Computed values

1. PbBi2Nb2O9 (space group I4/mmm): HSE06 calculated smallest direct band-gap energy E_g,dir 3.63 eV, crystal density 8.43 g/cm³, decomposition energy (negative if stable) 42 meV/atom
2. AsCaLi (space group Pnma): HSE06 calculated smallest direct band-gap energy E_g,dir 1.81 eV
3. TiSiO4 (space group I41/amd): HSE06 calculated smallest direct band-gap energy E_g,dir 4.45 eV
4. CrGaO3 (space group C2/m): HSEsol calculated smallest direct band-gap energy E_g,dir 4.46 eV, crystal density 5.49 g/cm³, decomposition energy (negative if stable) 0 meV/atom
5. CaO4Sr (space group C2): r²SCANh calculated smallest direct band-gap energy E_g,dir 5.21 eV, crystal density 3.85 g/cm³, decomposition energy (negative if stable) 20 meV/atom
6. Cu5O2(AsO4)2 (space group P-1): r²SCAN+U calculated smallest direct band-gap energy E_g,dir 1.96 eV
7. Cs3NaS2 (space group Ibam): HSE06 calculated smallest direct band-gap energy E_g,dir 3.11 eV
8. CaO3Sr2 (space group Fddd): HSE06 calculated smallest direct band-gap energy E_g,dir 4.89 eV
9. BeO2Zn (space group I-42d): r²SCANh calculated smallest direct band-gap energy E_g,dir 4.34 eV, crystal density 4.96 g/cm³, decomposition energy (negative if stable) 46 meV/atom
10. PbTm2S4 (space group Pnma): HSE06 (remark: 4f levels left out) calculated smallest direct band-gap energy E_g,dir 3.20 eV, calculated band gap with SOC 2.73 eV
11. Ba2InSe5Y (space group Cmc2_1): HSE06 calculated smallest direct band-gap energy E_g,dir 2.11 eV, crystal density 5.31 g/cm³, decomposition energy (negative if stable) 0 meV/atom; vs experimental value: band gap 2.31 eV (powder, diffuse reflectance)
12. monazite-type strontium chromate: HSE06 calculated smallest direct band-gap energy E_g,dir 4.31 eV